First-principles data

We ran PBEsol on CoPdFe (No. 44) and found that its D_calc is 9.962 g cm⁻³, its ⟨d_NN⟩ is 2.515 Å, its cell parameter a is 2.625 Å, its b-axis length is 3.479 Å, its unit-cell parameter c is 8.073 Å and its average Fe-site bond length (12 nearest neighbors) is 2.588 Å.
When Co2Ir3NiAl6 (No. 6) is calculated with r²SCAN, the D_calc is 10.05 g cm⁻³, the ⟨d_NN⟩ is 2.493 Å, the cell parameter a is 6.562 Å, the b-axis length is 2.931 Å, the unit-cell parameter c is 8.303 Å and the conventional-cell β is 108.8 °.
When Li2HAsS4 (No. 1) is calculated with HSE06, the D_calc is 2.254 g cm⁻³, the ⟨d_NN⟩ is 2.010 Å, the cell parameter a is 5.440 Å, the b-axis length is 5.531 Å, the unit-cell parameter c is 6.511 Å and the average As-site bond length (4 nearest neighbors) is 2.175 Å.
When zinc hydride (No. 60) is calculated with PBEsol, the D_calc is 4.506 g cm⁻³, the ⟨d_NN⟩ is 1.774 Å, the cell parameter a is 4.174 Å, the b-axis length is 5.224 Å, the unit-cell parameter c is 4.556 Å and the average Zn-site bond length (6 nearest neighbors) is 1.832 Å.
We ran r2SCAN+rVV10 on GeAt2 (No. 186) and found that its D_calc is 7.182 g cm⁻³, its ⟨d_NN⟩ is 3.083 Å, its cell parameter a is 4.313 Å, its unit-cell parameter c is 14.14 Å and its average Ge-site bond length (6 nearest neighbors) is 3.083 Å.
When TaWTi3C5 (No. 160) is calculated with r²SCAN, the D_calc is 9.074 g cm⁻³, the ⟨d_NN⟩ is 2.177 Å, the cell parameter a is 3.086 Å, the unit-cell parameter c is 37.84 Å and the average Ta-site bond length (6 nearest neighbors) is 2.204 Å.
When C12H8N2Se4 (P-1) is calculated with r2SCAN+D3(BJ), the D_calc is 2.573 g cm⁻³, the ⟨d_NN⟩ is 1.293 Å, the cell parameter a is 3.919 Å, the b-axis length is 8.265 Å, the unit-cell parameter c is 10.28 Å and the average distance from the Se site to its first coordination shell is 1.645 Å.
When MgNdNi2P2 (No. 164) is calculated with PBEsol, the D_calc is 6.403 g cm⁻³, the ⟨d_NN⟩ is 2.434 Å, the cell parameter a is 3.906 Å, the unit-cell parameter c is 6.827 Å and the average Nd-site bond length (14 nearest neighbors) is 3.081 Å.
We ran HSE06 on MgCdZn4Te6 (P3m1) and found that its D_calc is 5.237 g cm⁻³, its ⟨d_NN⟩ is 2.687 Å, its cell parameter a is 4.413 Å, its unit-cell parameter c is 21.88 Å and its average Cd-site bond length (4 nearest neighbors) is 2.796 Å.
When SrCaBeP2 (No. 36) is calculated with r²SCAN, the D_calc is 3.002 g cm⁻³, the ⟨d_NN⟩ is 2.574 Å, the cell parameter a is 4.027 Å, the b-axis length is 15.70 Å, the unit-cell parameter c is 6.951 Å and the average Be-site bond length (4 nearest neighbors) is 2.404 Å.
We ran HSE06 on Sc4In3N7 (No. 139) (I4/mmm ordering, 38% unlike pairs) and found that its D_calc is 6.214 g cm⁻³, its ⟨d_NN⟩ is 2.238 Å, its cell parameter a is 3.224 Å and its unit-cell parameter c is 32.01 Å.
We ran r²SCAN on GaAl2B2P5 (No. 160) and found that its D_calc is 2.962 g cm⁻³, its ⟨d_NN⟩ is 2.139 Å, its cell parameter a is 3.605 Å, its unit-cell parameter c is 44.87 Å and its average distance from the P site to its first coordination shell is 2.215 Å.
When RbNaCdTe2 (No. 13) is calculated with PBEsol, the D_calc is 4.502 g cm⁻³ and the ⟨d_NN⟩ is 3.086 Å.
When TaSiCSn (No. 25) is calculated with r²SCAN, the D_calc is 8.140 g cm⁻³, the ⟨d_NN⟩ is 2.261 Å, the cell parameter a is 3.054 Å, the b-axis length is 3.153 Å, the unit-cell parameter c is 14.40 Å and the average Ta-site bond length (8 nearest neighbors) is 2.921 Å.
When 1T-NbS2 (P-3m1) is calculated with rev-vdW-DF2, the D_calc is 4.597 g cm⁻³, the ⟨d_NN⟩ is 2.478 Å, the cell parameter a is 3.346 Å, the unit-cell parameter c is 5.851 Å and the average Nb-site bond length (6 nearest neighbors) is 2.478 Å. Experimentally, NbS2 (P-3m1) has a = 3.42, c = 5.938 Å (film, 293 K, synchrotron powder XRD). Experimentally, NbS2 (rhombohedral, R3m) has a density of 4.4 g/cm³ (298 K).
When W3Pt (No. 223) is calculated with r²SCAN, the D_calc is 19.67 g cm⁻³, the ⟨d_NN⟩ is 2.581 Å, the cell parameter a is 5.014 Å and the average W-site bond length (14 nearest neighbors) is 2.913 Å.